Computed values

RbCoAlAs₂ in P4₂/mmc, no. 131 / r2SCAN+rVV10 / formation energy -0.5 eV per atom
MnNi₆H₃ in R3, no. 146 / DFT-r2SCAN / largest atomic moment 3.23 μB / magnetisation 0.87 T / size of the spin polarisation at Fermi level 62 % / lead of parallel spins over the best other order 95.9 meV per magnetic atom
K₂Ta₃Se₉ in Cm, no. 8, spin-restricted / DFT-r2SCAN / density 5.15 g/cm³ / cohesive energy 4.39 eV/atom / states at Fermi level 0.181 per eV per atom
PrCd3As3 in P63/mmc / DFT-r2SCAN / density 6.37 g/cm³ / energy above competing phases 0 meV/atom
TaRhPt2 in Cmcm / DFT-r2SCAN / density 18.45 g/cm³ / energy above competing phases -24 meV/atom / cohesive energy 6.94 eV/atom / states at Fermi level 0.17 per eV per atom
Lu₂Sc₃Pd₅Bi₅ in I4̄m2, no. 119 / DFT-HSE06 / calculated band gap 0.2 eV
WRe₂C in Pnma, no. 62 / DFT-r2SCAN / formation energy 0.2 eV per atom
MnCo₄P in Cmcm, no. 63, transition: Curie / PBE force theorem, Monte Carlo / Curie temperature by the force theorem 957 K
Ca₂AsI in R3̄m, no. 166 / r2SCAN+rVV10 / magnetic moment 0.0 μB per atom
Cl₂·2H₂O in P2₁/c, no. 14 / DFT-r2SCAN / density 1.70 g/cm³ / energy above competing phases 30 meV/atom / cohesive energy 2.98 eV/atom
PdCl3 in R-3 / DFT-HSE06 / calculated least direct gap 1.65 eV
CuZr₃S₆ in R3̄, no. 148 / DFT-r2SCAN / volume 20 Å³ per atom
ordered Sr₁.₅Ca₀.₅Sn in P4₂/mcm, no. 132 / DFT-r2SCAN / density 3.65 g/cm³ / energy above competing phases 51 meV/atom / cohesive energy 3.06 eV/atom
PdHg in Pm-3m / DFT-r2SCAN / volume 18 Å³ per atom; vs experimental value: PdHg (P4/mmm): volume 16.91 Å³/atom (diffraction)
Ta2WCP in Cmcm / DFT-r2SCAN / formation energy -0.5 eV per atom
BaCeO3 in Pnma / DFT-r2SCAN / shear modulus 34 GPa / Young's modulus 93 GPa
Dy2ReOsB4 in Pmn21 / DFT-PBE / formation energy -0.5 eV per atom
KAl(CO₃)₂ in C2/c, no. 15 / r2SCAN+rVV10 / shear modulus 33 GPa / Young's modulus 88 GPa
NaMoClF3 in Cc / DFT-r2SCAN / magnetic moment 0.0 μB per atom
Li₁₂O₅N₂ in Pmmm, no. 47 / DFT-r2SCAN / volume 8 Å³ per atom
Ba2CdTeO6 in Fm-3m / DFT-r2SCAN / density 6.91 g/cm³ / energy above competing phases -81 meV/atom / cohesive energy 4.62 eV/atom
V₂OsBeP₂ in P4̄m2, no. 115 / r2SCAN+rVV10 / formation energy -0.6 eV per atom
SmMgAu₂ in Fm3̄m, no. 225 / DFT-PBE / density 10.83 g/cm³ / energy above competing phases -26 meV/atom / states at Fermi level 0.64 per eV per atom
hexagonal FeSe in P63/mmc / r2SCAN+rVV10 / density 6.43 g/cm³ / cohesive energy 4.08 eV/atom / states at Fermi level 0.622 per eV per atom; vs experimental value: density 6.7 g/cm³ (hexagonal, 298 K); FeSe (P4/nmm): cohesive energy 707 kJ/mol (heats of formation)
BaLaCu₄O₈ in Cmmm, no. 65 / DFT-r2SCAN (remark: the magnetic order is undecided) / largest atomic moment 0.17 μB / magnetisation 0.06 T / size of the spin polarisation at Fermi level 98 % / lead of parallel spins over the best other order 2 meV per magnetic atom
ScHfIr₈ in Amm2, no. 38, spin-restricted / DFT-r2SCAN / formation energy -0.6 eV per atom
CaMoF6 in P21/c / r2SCAN+U (remark: the magnetic order is undecided) / magnetic moment 0.2 μB per atom
Na2BaW2O8 in R-3 / DFT-r2SCAN / formation energy -2.5 eV per atom
NaGeAsO5 in Pbam / DFT-r2SCAN / magnetic moment 0.0 μB per atom
U₇B₂C₇ in Cmmm, no. 65 / DFT-r2SCAN / volume 14 Å³ per atom
NaBeAsO₄ in I4̄, no. 82 / DFT-r2SCAN / magnetic moment 0.0 μB per atom
AgMnTeI in Cc, no. 9 / DFT-r2SCAN / largest altermagnetic splitting 0.32 eV / mean altermagnetic splitting 0.073 eV / lead of the best altermagnetic order over the best other 7.1 meV per magnetic atom